DFT results

In2Ga2AlAs5 [R3m] by HSE06 -> average volume per atom 25.1 A^3/atom
rhombohedral BaLa2Ni intermetallic [No. 160] by r2SCAN -> average volume per atom 38.4 A^3/atom
PtCd3 [C2/m] by N12 -> average volume per atom 18.7 A^3/atom
In6PAs4Sb [P3m1] by MS1 -> average volume per atom 29.3 A^3/atom
cubic Laves phase NaPt2 by HSE06 -> average volume per atom 17.6 A^3/atom; vs experimental value: volume 17.45 Å³/atom (diffraction)
hexagonal BiTeF [No. 186] by PBEsol -> average volume per atom 26.6 A^3/atom
cubic WAl3 intermetallic [No. 221] by HSE06 -> average volume per atom 15.0 A^3/atom
orthorhombic ordered In0.25Ga0.75P0.25Sb0.75 [No. 25] by PET-MAD-S 1.6 (machine-learned potential) -> average volume per atom 28.0 A^3/atom
orthorhombic GaAl3N3P [No. 38], -0.5% uniaxial deformation along [010] by r2SCAN -> average volume per atom 12.7 A^3/atom
trigonal tantalum cobalt phosphide (TaCo2P2) [No. 164] by r2SCAN -> average volume per atom 13.0 A^3/atom
orthorhombic potassium zinc selenide (K2ZnSe2) [No. 72] by PET-OMAD-S (machine-learned potential) -> average volume per atom 28.7 A^3/atom
trigonal ZrPt2S2Te4 [No. 156], +2.25% isotropic strain within the (0001) plane by optB88-vdW -> average volume per atom 25.9 A^3/atom
InSn [I41/amd] by r2SCAN -> average volume per atom 26.8 A^3/atom
tetragonal ordered HgS0.25Se0.25Te0.5 [No. 121], -1.2% uniaxial deformation along [110] by HSE06 -> average volume per atom 31.4 A^3/atom
LiAuTe [P63mc] by HSE12s -> average volume per atom 22.1 A^3/atom
trigonal YLu2Cd3 intermetallic [No. 164] by r2SCAN -> average volume per atom 24.9 A^3/atom
tetragonal ruthenium aluminum silicide (Ru6AlSi) [No. 123] by r2SCAN -> average volume per atom 13.5 A^3/atom
Li3NbO4 [I4/mmm], at 1.5 GPa by r2SCAN+SOC -> average volume per atom 8.8 A^3/atom; vs experimental value: Li3NbO4 (C2/m) at ambient pressure: volume 9.48 Å³/atom (300 K, diffraction)
trigonal indium tin antimonide (InSnSb) [No. 156], -0.75% uniaxial deformation along [0001] by SevenNet-0 (machine-learned potential) -> average volume per atom 30.4 A^3/atom
Y2HfNiCu2Al3 [Amm2] by HSE12s -> average volume per atom 18.1 A^3/atom
tetragonal strontium lead telluride (Sr4PbTe5) [No. 87] by PBEsol -> average volume per atom 35.6 A^3/atom
gamma-InSe, -2% isotropic strain within the (0001) plane by rev-vdW-DF2 -> average volume per atom 29.1 A^3/atom
Sc4As3S [Cmmm] by r2SCAN -> average volume per atom 19.8 A^3/atom
SrLuCuS3 [Cmcm] by PET-OMAD-S (machine-learned potential) -> average volume per atom 20.4 A^3/atom; vs experimental value: volume 21.15 Å³/atom (298 K, diffraction)
BeZn3S2Se2 [Cmm2] by r2SCAN -> average volume per atom 19.7 A^3/atom
monoclinic lanthanum gallium selenide (LaGaSe2) [No. 11] by PET-OMAD-S (machine-learned potential) -> average volume per atom 24.0 A^3/atom
gallium antimonide (GaSb) by PET-OMat-S (machine-learned potential) -> average volume per atom 30.0 A^3/atom
trigonal lanthanum yttrium copper oxide (LaYCu2O4) [No. 164], superlattice with 1/1 periodicity by PBEsol -> average volume per atom 16.4 A^3/atom
trigonal In2B4As3Sb3 [No. 156] by mBEEF -> average volume per atom 20.4 A^3/atom
Sn3S4Se2 [C2/m] by rVV10 -> average volume per atom 24.9 A^3/atom
Ta2Al [P-62m] by EAM (force field) -> average volume per atom 17.9 A^3/atom
trigonal ordered Ga0.25Al0.75As0.75Sb0.25 [No. 156], -2.4% isotropic strain within the (0001) plane by PET-MAD-S 1.6 (machine-learned potential) -> average volume per atom 23.6 A^3/atom